Within mTASK, monoclinic SrPbZr3O8 (space group Cm, No. 8) is found to have a calculated band gap of 4.89 eV.
monoclinic CoAgNi6 (space group P2/m, No. 10) was studied in HSE06 hybrid DFT (remark: doubtful: the cell isn't fully relaxed), where its density of states within about 0.2 eV of the Fermi level equals 0.357 states/eV per atom, its spin polarisation near the Fermi level equals -32.87 % and its largest spin moment on one atom equals 2.226 μB.
Within GGA-PBEsol, tetragonal Cd5SeTe4 (space group I-4, No. 82) is found to have a volume of 32.9 Å³/atom.
rhombohedral Ba2BiI (space group R-3m, No. 166) was studied in WC, where its mean electron effective mass equals 0.40 m_e.
orthorhombic La2PdPtAu2Al4 (space group Amm2, No. 38) was studied in PET-OMat-S (machine-learned potential) (remark: without LO-TO splitting), where its highest zone-center phonon frequency equals 314 cm-1.
Within AM05, orthorhombic CsAlTe2 (space group Immm, No. 71) (at 4 GPa) is found to have a calculated band gap of 1.25 eV.
Within PET-OMat-S (machine-learned potential), tetragonal Na5Co2S4Br (space group I4mm, No. 107) is found to have a volume of 21.9 Å³/atom.
Within r2SCAN meta-GGA, tetragonal La2VAlO6 (space group P4/mmm, No. 123) is found to have a density of 6.599 g/cm³, a mean distance to the nearest neighbour of 2.052 Å, a lattice constant a of 5.473 Å, a lattice constant c of 3.795 Å and a mean distance from the V site to its 6 nearest neighbours of 1.958 Å.
Within HSE06 hybrid DFT, CuAlSSe (space group I212121) is found to have a lattice constant a of 5.463 Å, a lattice constant b of 5.494 Å, a lattice constant c of 10.75 Å, a density of 4.149 g/cm³, a mean distance to the nearest neighbour of 2.317 Å and a shortest distance from Cu to its first shell of neighbours of 2.334 Å.
monoclinic C6H2Cl2O4 (space group P21/c, No. 14) (-2% biaxial strain in the (001) plane) was studied in HSE06+D3, where its calculated smallest direct gap equals 2.011 eV, its energy relative to the unstrained cell equals 1.044 meV/atom and its mean in-plane stress, positive in tension equals -0.462 GPa.
Within PET-MAD-S 1.6+D3(BJ) (machine-learned potential), rhombohedral RaSnCl6 (space group R-3, No. 148) is found to have a volume of 26.8 Å³/atom.
Within r2SCAN meta-GGA, trigonal Ba2SrFe3O9 (space group P-3m1, No. 164) (+2.25% shear strain between [11-20] and [1-100]) (remark: doubtful: the cells may differ in a second way, such as a distortion that only some of them made, so their differences needn't come from the stated change) is found to have a density of states within about 0.4 eV of the Fermi level of 0.140 states/eV per atom, a spin polarisation near the Fermi level of 35.90 %, a largest spin moment on one atom of 3.317 μB, an energy relative to the unstrained cell of 0.953 meV/atom and a shear stress of 2.042 GPa.
orthorhombic Cd5MgSTe5 (space group Pmm2, No. 25) was studied in r2SCAN meta-GGA, where its formation energy equals -0.67 eV/atom.
Ba2CuAgSb2 (space group P-6m2) (+1% uniaxial strain along [11-20]) was studied in HSE06 hybrid DFT, where its volume equals 31.0 Å³/atom.
Within rVV10, tetragonal C24H20Si (space group P-421c, No. 114) (-0.5% biaxial strain in the (110) plane) is found to have a volume of 9.5 Å³/atom. In the lab, unstrained C24H20Si (P-421c) shows a volume of 10.29 Å³/atom (293 K, diffraction).
Within SevenNet-l3i5 (machine-learned potential), tetragonal MnV5Cr2 (space group I4/mmm, No. 139) (on the lattice of TiV5Cr2) is found to have a bulk modulus of 149 GPa.